Computed values

WMoS4 (space group P-6m2), neutral S interstitial, 24-atom cell / PBE / calculated widest DOS gap near the Fermi level EF: 0.514 eV / calculated energy separation between the highest filled and lowest empty states: 0.514 eV; vs experiment: undoped WMoS4 (alloy, P63/mmc): band gap 1.4 eV (photoluminescence at ambient conditions)